Calculations on the (1 1 0) facet of tetragonal Fe3Co3Pt2Ni2 in P4mm, no. 99 (3.9 Å thin film) with HSE (remark: doubtful: it includes the strain energy of another functional's geometry) yield a surface energy of 2.17 J/m2.

Calculations on the neutral hydrogen interstitial (H_i) in hexagonal IrB in P6_3/mmc, no. 194 (iridium-rich, 32 atoms/cell) with GGA-PBEsol yield a formation energy of 1.75 eV.

Calculations on S substituting for Te (site 1 of 3) in ZrTe3 in P21/m (1 in 24) with rVV10 yield a density of states within about 0.4 eV of the Fermi level of 0.309 states/eV per atom.

Calculations on the neutral oxygen interstitial (O_i) in trigonal NbGaF6 in P312, no. 149 (vs. pure elements, 24 atoms/cell) with DFT-LDA (remark: doubtful: it includes the strain energy of another functional's geometry) yield a formation energy of -2.51 eV.

With SOGGA, we obtain for tetragonal Cu3SbTe4 in I-42m, no. 121 (remark: doubtful: it includes the strain energy of another functional's geometry) a formation energy of 0.03 eV/atom.

Calculations on tetragonal Hf4MoPd in P4/mmm, no. 123 with rMS-RPBEl (remark: doubtful: it includes the strain energy of another functional's geometry) yield a formation energy of -0.24 eV/atom.

Calculations on neutral titanium on the tellurium site (Ti_Te) (next to 3 Mn) in trigonal TiMnTe4 in P-3m1, no. 164 (supercell size: 24 atoms) with mBEEF (remark: doubtful) yield a density of states within about 0.4 eV of the Fermi level of 0.440 states/eV per atom, a spin polarisation near the Fermi level of 35.64 %, a net spin moment of the cell of 12.11 μB and a largest spin moment on one atom of 3.669 μB.

Calculations on the (11-20) facet of hexagonal Mg4Pt2GaGe in P-6m2, no. 187 (8.7 Å thin film) with HSE yield a density of states within about 0.2 eV of the Fermi level of 0.288 states/eV per atom.

Calculations on triclinic Sn2SiGeS4Se4 in P1, no. 1 with HSE06+D3 yield a mean distance from Si to its 6 nearest neighbours of 2.416 Å.

Calculations on the (10-10) surface of Y3Ir2NiAl3 in P-62m (6.0 Å film) with HSEsol yield a theoretical band gap of 0.00 eV.

With mTASK, we obtain for the neutral tin vacancy (V_Sn) (7-fold site) in rhombohedral Zr2Ni3Sn2 in R3m, no. 160 (supercell size: 28 atoms) a density of states within about 0.4 eV of the Fermi level of 0.414 states/eV per atom.

With HSE, we obtain for the (1 1 0) facet of tetragonal Nb5In in P4/mmm, no. 123 (9.6 Å thin film) (remark: doubtful: it includes the strain energy of another functional's geometry) a surface energy of 2.13 J/m2.

Calculations on orthorhombic PrNiGe2 in Cmcm, no. 63 with r²SCAN yield a magnetic moment of 0.56 μB/atom. Measurements on it find a saturation moment per atom of 0.6375 μB (along b, 5 K, SQUID magnetometry at 5 T along the easy b axis).

With GGA-PBEsol, we obtain for a neutral Co-on-Pt antisite in VCo2Pt in R-3m (36-atom cell) (remark: doubtful) a mean outward shift of the defect site's first shell of neighbours of -0.047 Å and a largest shift of a host atom of 0.056 Å.

With r²SCAN, we obtain for orthorhombic LiMg2InSe4 in Ama2, no. 40 a theoretical band gap of 1.74 eV.

With GGA-PBEsol, we obtain for monoclinic BaSr3SnS5 in Cm, no. 8 (remark: doubtful) a reflectance at 589 nm of 16.61 %, a refractive index at 589 nm of 2.376 and an extinction coefficient at 589 nm of 0.005.

With GGA-PBEsol, we obtain for TaSi2 in I4/mmm a density of states within about 0.4 eV of the Fermi level of 0.280 states/eV per atom.

Calculations on the (11-20) facet of rhombohedral Hf6SnC in R-3, no. 148 (4.2 Å thin film) with PET-OMAD-S (machine-learned potential) yield a surface energy of 1.77 J/m2.

Calculations on a zinc-on-vanadium substitution (Zn_V) in scheelite ScVO4 (sublattice concentration 1/4) with r2SCAN+rVV10 yield a net spin moment of the cell of 3 μB and a largest spin moment on one atom of 0.712 μB.

Calculations on the neutral sulfur vacancy (V_S) (site 2 of 7) in monoclinic NbMo3S7Se in Cm, no. 8 (supercell size: 24 atoms) with DFT-LDA yield a density of states within about 0.4 eV of the Fermi level of 0.383 states/eV per atom.

With r²SCAN, we obtain for ZrTiCu in P4/nmm a volume of 17.3 Å³/atom.

Calculations on Na substituting for Ba in Ba2LaRuO6 in P-1 (1 in 6) with TM (remark: not the ground state) yield a net spin moment of the cell of 8 μB and a largest spin moment on one atom of 1.867 μB.

With GGA-PBEsol, we obtain for InGa4P4As in R3m an electron effective mass of 0.08 m_e.

Calculations on the neutral scandium vacancy (V_Sc) in rhombohedral YScAsSe in R3m, no. 160 (vs. pure elements, 28 atoms/cell) with mBEEF (remark: doubtful: it includes the strain energy of another functional's geometry) yield a formation energy of 2.50 eV.

Calculations on the (0 1 0) facet of monoclinic CsSnFBr2 in P2_1/m, no. 11 (8.7 Å thin film) with vdW-DF3-opt1 (remark: doubtful: the cells may differ in a second way, such as a distortion that only some of them made, so their differences needn't come from the stated change) yield an electron affinity of 2.66 eV.

With MGGAC, we obtain for the neutral hafnium vacancy (V_Hf) (site 3 of 3) in tetragonal MgHf3Pd4 in P4/mmm, no. 123 (supercell size: 32 atoms) a density of states within about 0.4 eV of the Fermi level of 0.700 states/eV per atom.

Calculations on the (100) surface of MgNiSi in P4/nmm (3.8 Å film) with r²SCAN yield a theoretical band gap of 0.00 eV.

With GGA-PBEsol, we obtain for monoclinic Zn3STe2 in Cc, no. 9 a volume of 24.6 Å³/atom.

With PET-OMat-S (machine-learned potential), we obtain for the (110) surface of Cr4Al in I4/m (18.1 Å film) a surface energy of 3.28 J/m2.

With HSE, we obtain for the (1 0 0) facet of tetragonal Cr4Ru in I4/m, no. 87 (6.4 Å thin film) a density of states within about 0.2 eV of the Fermi level of 0.738 states/eV per atom.

With MS2, we obtain for orthorhombic HfSnS2Te2 in Imma, no. 74 a density of states within about 0.4 eV of the Fermi level of 0.258 states/eV per atom.

With MACE-MPA-0 (machine-learned potential), we obtain for orthorhombic WV2IrO8 in Imm2, no. 44 (remark: doubtful: it relaxed to a cell whose proportions differ from the given one's by over 8%) a lowest optical phonon at the zone centre (negative if imaginary) of 88.85 cm⁻¹.